Simulation summary

GGA-PBEsol predicts that the (010) face of monoclinic AgZnGaSe3 (Cm) (6.0 Å thick) has a theoretical energy band gap of 1.35 eV. HLE16 gives tetragonal Zr2N2O (I4/mmm) a theoretical energy band gap of 1.71 eV. r2SCAN+SOC predicts that the (11-20) surface of LaY4Al2 (R-3m) (8.0 Å film) has a theoretical energy band gap of 0.00 eV. Measurements on CdSe0.6Te0.4 (hexagonal, P63mc) find a band gap of 1.55 eV (film, optical absorption). HISS gives Cd5Se3Te2 (I-4m2) a theoretical energy band gap of 1.65 eV.